Calculated properties

Task: estimate the rev-vdW-DF2 result for PbNiCl4 [C2/m] (under biaxial strain of -4.5% in the (100) plane).
Answer: net magnetization 0.33 Bohr magnetons per atom

Task: estimate the DFT-LDA result for Fe3Co4Ni2Ga3 [P-3m1].
Answer: net magnetization 1.09 Bohr magnetons per atom

Q: What does PBE+D3(BJ) give for NbMo2ReS8 [P-6m2] (-1.6% biaxial strain in the (0001) plane)?
A: The net magnetization is 0.04 Bohr magnetons per atom.

Q: What does GGA-PBE give for CsVBr3 [P63/mmc] (under biaxial strain of +1.5% in the (10-10) plane) (remark: not the ground state)?
A: The net magnetization is 0.60 Bohr magnetons per atom.

Q: What does GGA-PBEsol give for Co2FeGa [Fm-3m]?
A: The net magnetization is 1.25 Bohr magnetons per atom.
In experiments on it, the saturation moment per atom is 1.26 μB.

Q: What does GGA-PBE give for MgMnGa2As2 [Pnma]?
A: The net magnetization is 0.00 Bohr magnetons per atom.

Q: What does r²SCAN give for strontium iron niobate [P4/mmm] (using the Ba2FeNbO6 cell parameters)?
A: The net magnetization is 0.48 Bohr magnetons per atom.

Q: What does GGA-PBEsol give for RbMgNdHg [F-43m] (remark: not the ground state; doubtful: the cells may be in different spin or electronic states, so their differences needn't come from the stated change)?
A: The net magnetization is 1.02 Bohr magnetons per atom.

Task: estimate the DFT-LDA result for CuCrTe2 [P-4m2] (+1% axial strain in the [100] direction).
Answer: net magnetization 0.75 Bohr magnetons per atom

Task: estimate the LDA+U result for LaScCr2O6 [R3] (P = 5 GPa).
Answer: net magnetization 0.00 Bohr magnetons per atom

Task: estimate the r2SCAN+D3(BJ) result for cupric fluoride [Pbca] (-0.5% axial strain in the [100] direction).
Answer: net magnetization 0.00 Bohr magnetons per atom

Task: estimate the SCAN result for BiMn2SbO6 [R3] (magnetic ordering: ferromagnetic).
Answer: net magnetization 0.80 Bohr magnetons per atom

Q: What does PBE+U give for Rb4NiFe2O6 [C2/m]?
A: The net magnetization is 0.46 Bohr magnetons per atom.

Task: estimate the AM05 result for NiPt [R-3m].
Answer: net magnetization 0.46 Bohr magnetons per atom
When Ni0.5Pt0.5 (alloy, Fm-3m) is measured, the saturation moment per atom is 0.22 μB (average moment per atom).

Task: estimate the GGA-PBE result for manganese(II) telluride [Cmcm].
Answer: net magnetization 0.00 Bohr magnetons per atom

Q: What does GGA-PBEsol give for CuSnO2 [Imma] (under biaxial strain of +2% in the (100) plane)?
A: The net magnetization is 0.09 Bohr magnetons per atom.